Simulation summary

Task: estimate the AM05 result for SnGe$_3$Se$_4$ [C2/m].
Answer: atomic volume 22.8 A^3/atom

Q: What does DFT (PBE) give for perovskite gadolinium scandate ((001) plane strained biaxially by +3%)?
A: The atomic volume is 13.3 A^3/atom.
Measurements on unstrained GdScO3 (Pnma) find a volume of 12.47 Å³/atom (diffraction).